Calculated properties

An atomically thin sheet of FeCl2 was studied in r2SCAN, where its formation enthalpy equals -1.07 eV/atom.
Within PBE+U, Na2MnNiF6 [R-3] is found to have a formation enthalpy of -2.79 eV/atom.
Within PBE, SiCO4 [C2] is found to have a formation enthalpy of -1.82 eV/atom.
Pd3Fe [P4/mmm] was studied in MACE-MPA-0 (machine-learned potential) (remark: not the ground state), where its formation enthalpy equals -0.10 eV/atom. In experiments on Pd3Fe (Pm-3m), the formation enthalpy is -63.99 kJ/mol (high-temperature direct synthesis calorimetry).
Within optB88-vdW, ordered Sn0.5Ge0.5 [Imm2] is found to have a formation enthalpy of 0.04 eV/atom.
Within r2SCAN, Ni3Sb2PBr [C2] (remark: doubtful: it includes the strain energy of another functional's geometry) is found to have a formation enthalpy of -0.10 eV/atom.
Within vdW-DF-cx, HfZrPt6B [P4mm] (remark: doubtful: it includes the strain energy of another functional's geometry) is found to have a formation enthalpy of -0.89 eV/atom.
Ti7SiC8 [P3m1] was studied in WC (remark: doubtful: it includes the strain energy of another functional's geometry), where its formation enthalpy equals 0.32 eV/atom.
Within LDA, CsTlSnF6 [P3m1] (remark: doubtful: it relaxed to a cell whose proportions differ from the given one's by over 8%) is found to have a formation enthalpy of -2.62 eV/atom.
LaRu3Pb2 [P6/mmm] was studied in PBEsol, where its formation enthalpy equals 0.21 eV/atom.
Ga2B4N3P3 [Amm2] was studied in PBE+D3(BJ), where its formation enthalpy equals -0.06 eV/atom.
Within PBEsol, KLiZnS2 [I-4m2] is found to have a formation enthalpy of -1.15 eV/atom.
SnSi5Ge5C [Cm] was studied in PBEsol, where its formation enthalpy equals 0.12 eV/atom.
Within r2SCAN+rVV10, Hf2Zr2CN3 [R3m] (remark: doubtful: it includes the strain energy of another functional's geometry) is found to have a formation enthalpy of -1.87 eV/atom.
Within PBE, Ru5Rh [P-6m2] (remark: doubtful: it includes the strain energy of another functional's geometry) is found to have a formation enthalpy of 0.01 eV/atom.
Within PBE, Ni5Pd [P-3m1] (remark: doubtful: it includes the strain energy of another functional's geometry) is found to have a formation enthalpy of 0.09 eV/atom.
Within MACE-MPA-0 (machine-learned potential), Mn3Cu3ZnAl5 [P4mm] is found to have a formation enthalpy of -0.22 eV/atom.
B2 IrAl was studied in r2SCAN, where its formation enthalpy equals -1.07 eV/atom. Experiment gives IrAl (Pm-3m) a formation enthalpy of -185.5 kJ/mol (powder, direct synthesis calorimetry).
Within r2SCAN, zinc-blende BaS is found to have a formation enthalpy of -2.15 eV/atom. Experiment gives BaS (NaCl type (B1), Fm-3m) a formation enthalpy of -440 kJ/mol (298 K).
Within r2SCAN, Rh3Ag3Sb2 [P4mm] (remark: doubtful: it includes the strain energy of another functional's geometry) is found to have a formation enthalpy of -0.04 eV/atom.
Within PBEsol, LiGaTe2 [P4/mmm] is found to have a formation enthalpy of -0.31 eV/atom.
Within revPBE, LiGaO2 [P4/mmm] (remark: doubtful: it includes the strain energy of another functional's geometry) is found to have a formation enthalpy of -1.56 eV/atom.
Within SevenNet-0 (machine-learned potential), Li3Al2Sb2 [C2/m] (remark: doubtful: it relaxed to a cell whose proportions differ from the given one's by over 8%) is found to have a formation enthalpy of -0.16 eV/atom.
WCoAs [P4/nmm] was studied in r2SCAN (remark: doubtful: it includes the strain energy of another functional's geometry), where its formation enthalpy equals 0.20 eV/atom.